Simulation summary

At the PBE+D3(BJ) level, a sheet of HfSTe (two layers, turned 180°, S over Hf) shows a unit-cell edge length a of 3.669 Å, a mean nearest-neighbour distance of 2.665 Å, a thickness d from the bottommost to the topmost atom of 9.909 Å and a distance between the centres of the two layers of 6.504 Å.
In the lab, SrFeO2 (P4/mmm) shows a = 3.991, c = 3.475 Å (295 K, synchrotron powder X-ray diffraction). According to GGA-PBEsol, SrFeO₂ (#123) has a unit-cell edge length a of 3.842 Å, a c-axis length of 3.484 Å, a ρ_calc of 5.667 g/cm³, a mean nearest-neighbour distance of 2.089 Å and an average nearest-neighbor distance around Sr (CN = 8) of 2.593 Å.
At the GGA-PBE level, Si2TeS3 (C2) shows a unit-cell edge length a of 10.45 Å, a b lattice parameter of 5.749 Å, a c-axis length of 6.147 Å, a ρ_calc of 2.923 g/cm³, a mean nearest-neighbour distance of 2.221 Å and a conventional unit cell angle β of 120.5 degrees.
At the GGA-PBEsol level, Sn₃Si (#115) shows a unit-cell edge length a of 4.420 Å, a c-axis length of 6.288 Å, a ρ_calc of 5.195 g/cm³, a mean nearest-neighbour distance of 2.676 Å and an average nearest-neighbor distance around Si (CN = 4) of 2.637 Å.
According to PBE+D3(BJ), a 2D sheet of BiSbTe₃ (two stacked monolayers, same orientation, tellurium above deeper-lying tellurium) has a unit-cell edge length a of 4.307 Å, a mean nearest-neighbour distance of 3.056 Å, a thickness d from the bottommost to the topmost atom of 17.52 Å and a distance between the centres of the two layers of 10.05 Å.
At the PBE+D3(BJ) level, a 2D sheet of ZrAsBr (bilayer, one layer rotated by 180°, As directly above Br) shows a unit-cell edge length a of 3.778 Å, a mean nearest-neighbour distance of 2.690 Å, a thickness d from the bottommost to the topmost atom of 10.01 Å and a distance between the centres of the two layers of 6.721 Å.
According to PBE+D3(BJ), a 2D sheet of tungsten diselenide (bilayer, 180° twist, Se above a hollow site) has a unit-cell edge length a of 3.284 Å, a mean nearest-neighbour distance of 2.535 Å, a thickness d from the bottommost to the topmost atom of 9.867 Å and a distance between the centres of the two layers of 6.497 Å.
According to PBE+D3(BJ), a 2D sheet of tungsten disulfide (double layer, interlayer rotation 180°, S–S eclipsed across the interface) has a unit-cell edge length a of 3.157 Å, a mean nearest-neighbour distance of 2.409 Å, a thickness d from the bottommost to the topmost atom of 9.793 Å and a distance between the centres of the two layers of 6.641 Å.